DFT results

In7Au4Sb (Amm2, no. 38), +1.5% uniaxial strain along [010] by vdW-DF2 -> calculated band gap 0.00 eV
SnIn3Ag3Sb (Pm, no. 6), +1.2% biaxial strain in the (010) plane by DFT-r2SCAN -> energy relative to the unstrained cell 1.077 meV/atom, mean in-plane stress, positive in tension 0.369 GPa
CsCl-type AlCo by DFT-PBE -> volume 11.6 Å³/atom
Sn2NiAg5 (Pm, no. 6) by PET-OMat-S (machine-learned potential) -> shear modulus (Hill average) 19.20 GPa, Young's modulus (Hill average) 53.10 GPa
SnPSe3 (P21/c), -1% uniaxial strain along [100] by DFT-PBE (remark: doubtful: the k-points may have missed a band edge, or a crossing of bands) -> electron effective mass 0.63 m_e
C49 TiSi2 (Cmcm), +4.5% shear strain between [100] and [010] by DFT (LDA) -> mean distance to the nearest neighbour 2.467 Å, shortest distance from Si to its first shell of neighbours 2.381 Å, longest distance from Si to its first shell of neighbours 3.125 Å
Ga2TeSe (P6_3mc, no. 186), -1.5% biaxial strain in the (0001) plane by PET-MAD-S 1.6+D3(BJ) (machine-learned potential) -> energy relative to the unstrained cell 4.059 meV/atom, mean in-plane stress, positive in tension -1.619 GPa
Hf2BiLiO6 (P4/mmm, no. 123) by SevenNet-l3i5 (machine-learned potential) -> volume 13.7 Å³/atom
HgCe3 (I4/mmm, no. 139) by DFT-PBEsol -> formation energy -0.10 eV/atom
wurtzite AlAs (P63mc) by DFT-PBEsol -> shear modulus (Hill average) 38.01 GPa, Young's modulus (Hill average) 97.03 GPa, elastic constant C11 128.3 GPa, elastic constant C12 50.67 GPa, elastic constant C13 36.47 GPa [measured: AlAs (F-43m): shear modulus 44 GPa, Young's modulus 116 GPa]
Co3Zr3Ge2Si (P-6, no. 174) by DFT-PBEsol -> volume 14.8 Å³/atom
rock salt HgSe (Fm-3m, no. 225) by DFT-PBEsol -> formation energy -0.11 eV/atom [measured: HgSe (α, F-43m): formation enthalpy -60 kJ/mol (298.15 K, third-law evaluation, gas flow vapour pressure)]
FeCo (P-6m2, no. 187) by DFT-PBE (remark: doubtful: a missing or small moment may come from starting with too little spin, or none) -> lattice constant a 2.454 Å, lattice constant c 3.919 Å, density 9.322 g/cm³, mean distance to the nearest neighbour 2.418 Å [measured: FeCo (wairauite, Pm-3m): density 8.2 g/cm³]
Sn2PI (Pmc2_1, no. 26), -2.25% biaxial strain in the (100) plane by rev-vdW-DF2 -> longest distance from Sn to its first shell of neighbours 2.692 Å, strain normal to the (100) plane 1.850 %
Ni3Co3Mn2 (P-4m2, no. 115) by DFT-PBE (remark: doubtful) -> magnetic moment 1.27 μB/atom
SrC2-I, +2% uniaxial strain along [001] by DFT-PBE -> energy relative to the unstrained cell 3.118 meV/atom, uniaxial stress, positive in tension 2.976 GPa
HfWSi4 (Amm2) by DFT-PBE -> density of states within about 0.2 eV of the Fermi level 0.460 states/eV per atom
monoclinic ZrO2 (P2_1/c, no. 14), -0.8% biaxial strain in the (010) plane by DFT-PBEsol -> energy relative to the unstrained cell 1.145 meV/atom, mean in-plane stress, positive in tension -1.818 GPa
MoCrCa2O8 (I-4m2, no. 119) by DFT (LDA) (remark: doubtful: it includes the strain energy of another functional's geometry) -> formation energy -2.73 eV/atom
ZnHgS2 (P-4m2), on the lattice of CdHgS2 by r2SCAN+D4 -> calculated band gap 0.63 eV
Fe2O3 (R-3c, no. 167), -1.5% biaxial strain in the (0001) plane by DFT-PBEsol -> volume 8.4 Å³/atom [measured: unstrained Fe2O3 (C2/c): volume 10.07 Å³/atom (293 K, diffraction)]
Mo3ZrN4 (P-3m1, no. 164), +1.12% shear strain between [1-100] and [0001] by DFT-PBEsol -> density of states within about 0.2 eV of the Fermi level 0.381 states/eV per atom, energy relative to the unstrained cell 1.081 meV/atom, shear stress 2.999 GPa
GeSi5N8 (Pm, no. 6), -1.2% biaxial strain in the (100) plane by DFT-PBEsol -> longest distance from Ge to its first shell of neighbours 1.832 Å, strain normal to the (100) plane 0.918 %
Mg2GeZnO4 (Amm2, no. 38), on the lattice of Mg2CdZnO4 by DFT-r2SCAN -> calculated smallest direct gap 2.169 eV
TiHfSrBaO6 (Pmmm, no. 47), -1% uniaxial strain along [001] by DFT-PBEsol -> longest distance from O to its first shell of neighbours 2.062 Å, mean transverse strain 0.256 %
Ni2PAs (Amm2), +3% uniaxial strain along [010] by DFT-PBEsol -> longest distance from P to its first shell of neighbours 2.389 Å, mean transverse strain -1.025 %
AuScSi (P-6m2, no. 187), -1.5% biaxial strain in the (0001) plane by AM05 (remark: doubtful: the average over energy may be far from the value at the Fermi level itself, and can even change the other way) -> density of states within about 0.2 eV of the Fermi level 0.361 states/eV per atom
YGe2InTe5 (P3m1, no. 156) by optB86b-vdW (remark: doubtful: it includes the strain energy of another functional's geometry) -> formation energy -0.50 eV/atom
AgNiMn2Sb2 (R3m, no. 160) by DFT-PBEsol -> magnetic moment 1.47 μB/atom
SnSiO4 (C222_1, no. 20) by DFT-PBE -> formation energy -2.05 eV/atom
RuHfSr2O6 (P4/mmm, no. 123), +3% biaxial strain in the (110) plane by DFT-PBE (remark: doubtful) -> energy relative to the unstrained cell 25.44 meV/atom
Se (P3121), +2.4% biaxial strain in the (0001) plane by DFT-PBE -> calculated smallest direct gap 0.739 eV [measured: unstrained Se (P3221): smallest direct gap 1.95 eV (at an unstated temperature)]